When Ta5Si3 (I4/mcm) is measured, a = 6.516, c = 11.873 Å (experimental value quoted from Jiang and Junru 1988). We ran PBE on alpha-pentatantalum trisilicide (space group I4/mcm) and found that its unit cell dimension a is 6.555 Å and its lattice parameter c is 11.933 Å.

As measured, CuSO4·5H2O (P-1) has a formation enthalpy of -2279.7 kJ/mol for CuSO4(H2O)5, or -1.1251 eV/atom. We ran SCAN on chalcanthite (CuSO$_4$·5H$_2$O) and found that its formation energy per atom is -1.1 eV atom⁻¹.

When Mn2Sb (P4/nmm) is measured, the formation enthalpy is -27 kJ/mol (give or take 0.015, at 298 K, by direct synthesis calorimetry). We ran r2SCAN+rVV10, corrected for spin-orbit coupling on tetragonal Mn2Sb (space group P4/nmm) and found that its formation energy per atom is -0.2 eV atom⁻¹.

When α-magnesium hydride (space group P4$_2$/mnm) is calculated with B3LYP, the theoretical minimum vertical gap between the valence and conduction bands is 6.41 eV.

In experiments on Ca5(PO4)3F (P63/m), the C33 is 185 GPa (fluoroapatite, single crystal), the C44 is 42.5 GPa (fluoroapatite, single crystal) and the C66 is 49.5 GPa (fluorapatite, sonic velocity). When apatite calcium fluoride phosphate is calculated with r2SCAN+D4, the elastic stiffness c33 is 200 GPa, the elastic stiffness c44 is 34.9 GPa and the elastic stiffness c66 is 52.6 GPa.

Measurements on YS (Fm-3m) find a = 5.466 Å (NaCl type). When rock-salt yttrium monosulfide (space group Fm$\bar{3}$m) is calculated with BLYP, the unit cell dimension a is 5.619 Å.

When CuSe$_3$Br (space group Pmna) is calculated with HSE06+D3, the formation energy per atom is -0.2 eV atom⁻¹.

As measured, NaCl (Fm-3m) has a volume of 21.99 Å³/atom (293 K, diffraction). When B1 sodium chloride is calculated with rVV10, the V/N is 22 Å³/atom.

In experiments on W (Im-3m), the C44 is 160.8 GPa (bcc, 298 K). When W (space group Im-3m) is calculated with revPBE, the elastic stiffness c33 is 510 GPa, the elastic stiffness c44 is 142 GPa and the elastic stiffness c66 is 142 GPa.

Measurements on Cr (Im-3m) find a bulk modulus of 160.3 GPa (293 K). When bcc chromium is calculated with vdW-DF3-opt2, the compression modulus is 222 GPa.

We ran HSE06+D3 on rhombohedral perovskite cesium germanium trichloride and found that its theoretical bandgap energy is 2.5 eV.

When Pb5S2I6 (C2/m) is measured, the optical gap is 2.0 eV (approximate value, reflection spectra). We ran G0W0@PBE on Pb5S2I6 (space group C2/m) (on the r2SCAN+rVV10 structure) and found that its theoretical bandgap energy is 2.6 eV.

Experimentally, P4S3 (Pnma) has a volume of 24.29 Å³/atom (diffraction). We ran BLYP on α-phosphorus sesquisulfide (space group Pnma) (remark: it relaxed far from the starting structure) and found that its V/N is 117 Å³/atom.

Experimentally, CsI (Pm-3m) has a C44 of 6.2 GPa (cesium chloride, single crystal). When B2 cesium iodide is calculated with r2SCANh, the elastic stiffness c33 is 23.8 GPa, the elastic stiffness c44 is 6.3 GPa and the elastic stiffness c66 is 6.3 GPa.

Experimentally, BeO (P63mc) has a formation enthalpy of -145 kcal/mol, or -3.14 eV/atom (298 K). We ran PBE+D3 on wurtzite beryllium oxide and found that its formation energy per atom is -2.8 eV atom⁻¹.

Experimentally, Ho (P63/mmc) has a bulk modulus of 40.8 GPa. When hcp holmium is calculated with r2SCAN+D4, the compression modulus is 44 GPa.